GGA-PBE predicts that SiO2 (space group P6222) (+1.6% biaxial strain in the (11-20) plane) has a me* of 0.52 m0. Experimentally, SiO2 (amorphous) has an electron mass of 0.5 m_e (film, tunnelling effective mass, thermally grown thin oxide, Fowler-Nordheim tunnelling). PET-MAD-S 1.6 (machine-learned potential) predicts that trigonal Nb2SrBa3O9 (space group P-3m1, No. 164) (uniaxially strained by -1% along [0001]) has a volume per atom of 15.6 A^3/atom. Measurements on unstrained Nb2SrBa3O9 (P63/mmc) find a volume of 16.33 Å³/atom (diffraction). LDA predicts that trigonal TiZrS2Se2 (space group P3m1, No. 156) has an E_form of -1.48 eV per atom. GGA-PBEsol gives MgLaLuO4 (space group I4mm) (remark: doubtful) a directionally averaged hole effective mass (harmonic mean) of 2.121 m0. GGA-PBEsol predicts that tetragonal Pd2LaSi2 (space group I4/mmm, No. 139) has a DOS near EF (about ±0.2 eV) of 0.505 states/eV per atom. GGA-PBEsol gives Ga3V3N8 (space group Pm) (+3% uniaxial strain along [001]) an energy relative to the unstrained structure of 3.424 meV/atom and an applied uniaxial stress (σ > 0 for tension) of 3.288 GPa. GGA-PBE predicts that Ca2ZnO3 (space group Immm) has an E_form of -2.37 eV per atom. PET-OMat-S (machine-learned potential) predicts that TaNbCo6 (space group P4/mmm) has a shear modulus (VRH average) of 114.1 GPa, an E_Hill of 290.4 GPa, an elastic constant C11 of 307.4 GPa, an elastic constant C12 of 164.8 GPa, an elastic constant C13 of 165.0 GPa and an elastic constant C33 of 307.5 GPa. GGA-PBE predicts that cubic CoPtSi (space group F-43m, No. 216) has a volume per atom of 14.6 A^3/atom. r²SCAN gives rhombohedral Nb2CN (space group R-3m, No. 166) (uniaxially strained by +1.6% along [0001]) (remark: without LO-TO splitting) a top zone-centre optical mode of 676 cm-1. GGA-PBE predicts that PtPdSi (space group F-43m) has a K0 of 184 GPa. GGA-PBEsol gives EuPdCdIn (space group F-43m) a DOS near EF (about ±0.2 eV) of 1.471 states/eV per atom, a Fermi-surface average of vF of 2.416 10⁵ m/s, a spin polarization P close to the Fermi level of 59.14 % and a maximum site-projected spin moment of 6.482 μ_B.